Formula  Symmetry  Case  Theory  Remark  Result  experimental value
tetragonal TiW$_3$Co$_8$  No. 115  in the TiNb$_3$Co$_8$ lattice  GGA-PBEsol  -  DOS near E$_F$ (about ±0.4 eV) 1.575 states/eV per atom; spin polarization ratio near the Fermi energy -12.45 %; maximum site-projected spin moment 0.465 Bohr magnetons  -
tetragonal NbBi  No. 109  +1.6% biaxial strain parallel to (001), zero out-of-plane strain  PET-MAD-S 1.6 (machine-learned potential)  -  lowest zone-centre optic mode frequency (negative when imaginary) 90.79 cm-1  -
zinc-blende mercury(II) selenide  No. 216  +4.5% biaxial strain parallel to (001)  PBE+D3  -  total energy per atom referenced to zero strain 9.371 meV atom⁻¹; average in-plane stress (σ$_{xx}$ + σ$_{yy}$)/2 (tensile > 0) 1.124 GPa  -
orthorhombic KLaSi$_4$  No. 47  +2% biaxial strain parallel to (100)  GGA-PBE  -  DOS near E$_F$ (about ±0.2 eV) 0.428 states/eV per atom; average in-plane stress (σ$_{xx}$ + σ$_{yy}$)/2 (tensile > 0) 1.420 GPa  -
B2 YAu  No. 221  -  BLYP  -  calculated electronic band gap 0.0 eV  -
B1-molybdenum mononitride  No. 225  -  SevenNet-0 (machine-learned potential)  -  ΔE (vs. P63mc phase) 276.6 meV atom⁻¹  -
orthorhombic Sb$_3$N$_5$  No. 63  +2.4% axial strain in the [001] direction  PET-OMat-S (machine-learned potential)  -  total energy per atom referenced to zero strain 5.652 meV atom⁻¹; uniaxial stress (+ tensile, − compressive) 5.053 GPa  -
orthorhombic ordered In$_{0.5}$Ga$_{0.5}$P$_{0.5}$Sb$_{0.5}$  No. 25  -2.4% biaxial strain parallel to (001)  PET-OMAD-S+D3(BJ) (machine-learned potential)  -  lowest zone-centre optic mode frequency (negative when imaginary) 47.44 cm-1  -
rhombohedral LiSbS$_3$  No. 161  -  PBEsol+SOC  doubtful: it includes the strain energy of another functional's geometry  ΔH$_f$ -0.4 eV/atom  -
rhombohedral yttrium sesquioxide  No. 167  -  GGA-PBEsol  -  electron effective mass 0.49 m_0  -
trigonal Ag$_2$In$_3$  No. 164  -  PET-OMat-S (machine-learned potential)  -  B$_0$ 53 GPa  -
trigonal lanthanum aluminium oxide  No. 156  -  GGA-PBEsol  -  ΔH$_f$ -2.9 eV/atom  La2Al2O6 (R-3c): formation enthalpy -3588 kJ/mol (298 K)
MoP  P-6m2  -3% biaxial strain in the (10-10) plane  revPBE  -  DOS near E$_F$ (about ±0.2 eV) 0.424 states/eV per atom; average band velocity magnitude at E$_F$ 5.812 10⁵ m/s; total energy per atom referenced to zero strain 38.55 meV atom⁻¹; average in-plane stress (σ$_{xx}$ + σ$_{yy}$)/2 (tensile > 0) -14.24 GPa  -
orthorhombic CdSn$_5$O$_6$  No. 25  -  r2SCAN+rVV10  doubtful  DOS near E$_F$ (about ±0.4 eV) 0.112 states/eV per atom  -
hexagonal AlBNAs  No. 187  -  PBE+D3  without LO-TO splitting  highest phonon wavenumber at q = 0 (without LO–TO splitting) 941 cm-1  -
orthorhombic IrNiSi$_2$  No. 31  -  r2SCAN+rVV10  -  atomic volume 13 A^3/atom  -
α-plumbous oxide  No. 129  -  r2SCAN+rVV10  -  atomic volume 20 A^3/atom  volume 19.67 Å³/atom (182 K, diffraction)
PtNi2  I4/mmm  -  MACE-MPA-0 (machine-learned potential)  -  atomic volume 13 A^3/atom  -
tetragonal ordered InP$_{0.5}$Sb$_{0.5}$  No. 115  P-4m2 site ordering, fraction of unlike pairs = 50%  GGA-PBE  -  ΔH$_f$ -0.1 eV/atom  -
B1 argentous fluoride  -  -  LDA  -  atomic volume 14 A^3/atom  volume 14.89 Å³/atom (diffraction)
WVS2Se2  P-6m2  -  PBE+D3(BJ)  -  net magnetization 0.1 μB/atom  -
W2Mo2S3Se5  Cm  +2% biaxial strain in the (100) plane, other dimensions held  optB88-vdW  -  m$_h$* (harmonic average over directions) 0.780 m_0  -
orthorhombic ordered Hf$_{0.25}$Zr$_{0.75}$O$_2$  No. 25  -  PBE0  -  calculated electronic band gap 6.7 eV  -
cubic AuAg$_2$Cd  No. 225  -  GGA-PBEsol  -  atomic volume 17 A^3/atom  -